With PBE, we obtain for beta1-AlCu3 [Fm-3m] a volume of 12.7 Å³ per atom.

Calculations on Nb2CGa MAX phase with PBEsol yield a volume of 14.2 Å³ per atom.

With PBEsol, we obtain for HfWO5 [Pm] (-1.5% biaxial strain in the (100) plane) a volume of 13.3 Å³ per atom.

With rev-vdW-DF2, we obtain for AlB2N3 [P3m1] (at p = 2 GPa) a volume of 8.1 Å³ per atom.

Calculations on Si7C3Ge4 [Imm2] (at p = 2.5 GPa) with GFN1-xTB (tight binding) yield a volume of 16.8 Å³ per atom.

Calculations on Al3Cu2 [P-3m1] with PBE yield a volume of 15.0 Å³ per atom.

With PET-MAD-S 1.6 (machine-learned potential), we obtain for Sr2Li2PAs [Pmm2] a volume of 23.3 Å³ per atom.

Calculations on Fe5Mn3 [Im-3m] with PET-OMat-S (machine-learned potential) yield a volume of 11.2 Å³ per atom.

With PBE, we obtain for B2AlP2As [P3m1] a volume of 15.4 Å³ per atom.

Calculations on BiHg2K2Sb [P-6m2] (at p = 2 GPa) with WC yield a volume of 31.5 Å³ per atom.

Calculations on Ga2InSb3 [P3m1] with PET-MAD-S 1.6+D3(BJ) (machine-learned potential) yield a volume of 30.4 Å³ per atom.

Calculations on RbAgO [I4/mmm] with r2SCAN yield a volume of 24.4 Å³ per atom. In the lab, it shows a volume of 23.74 Å³/atom (diffraction).

Calculations on Al9Cr8Ti13 [R3m] with PBE yield a volume of 15.6 Å³ per atom.

Calculations on Hg3ZnSe2TeS [Pm] (-2% biaxial strain in the (001) plane) with Stillinger-Weber (force field) yield a volume of 26.5 Å³ per atom.

With SevenNet-l3i5 (machine-learned potential), we obtain for CoZn13 [C2/m] a volume of 14.6 Å³ per atom. Measurements on CoZn13 (C2/m) find a volume of 14.32 Å³/atom (diffraction).

With MACE-MPA-0 (machine-learned potential), we obtain for Na3SbSeS3 [R3m] (-1.5% biaxial strain in the (0001) plane) a volume of 24.9 Å³ per atom.